DFT results

Crystal	Space group	Case	Theory	Remark	Result	experimental value
CdI2-type iron(II) bromide	-	-2% uniaxial strain along [11-20]	r²SCAN+rVV10	-	magnetic moment 1.33 μB/atom	unstrained FeBr2 (P-3m1): saturation moment per atom 1.416 μB (in a saturating field, 4.2 K, magnetization above the metamagnetic transition at 3.15 T)
AuNi2Sn	Ama2, orthorhombic	-	SevenNet-l3i5 (machine-learned potential)	-	lowest optical phonon at the zone centre (negative if imaginary) 36.86 cm⁻¹	-
ordered SrHf0.5Ti0.5O3	P4/mmm, tetragonal	-	PBE	doubtful	electron effective mass 0.68 m_e	-
B1 zirconium carbide	-	-	PBEsol	-	density of states within about 0.2 eV of the Fermi level 0.153 states/eV per atom; mean Fermi velocity 5.634 10⁵ m/s; shear modulus (Hill average) 171.9 GPa; Young's modulus (Hill average) 415.2 GPa; elastic constant C11 499.4 GPa; elastic constant C12 105.1 GPa	shear modulus 178 GPa (B1, 300 K), Young's modulus 400 GPa (B1), C11 470 GPa (rock salt (B1)), C12 98.7 GPa (cubic, single crystal, 298 K)
GeNi3Pt3Si2	I-4m2, tetragonal	+1.5% biaxial strain in the (001) plane	PET-OMat-S (machine-learned potential)	-	volume 14.8 Å³/atom	-
InGaS2	P-6m2	-	PBE+D3(BJ)	-	elastic constant C13 12.18 GPa; elastic constant C33 38.16 GPa; elastic constant C44 10.51 GPa	-
TiAlAs	Fdd2	-	PBEsol	-	density of states within about 0.2 eV of the Fermi level 0.354 states/eV per atom	-
Cl6Rb2WZr	P-3m1, trigonal	-	PBEsol	-	volume 25.3 Å³/atom	-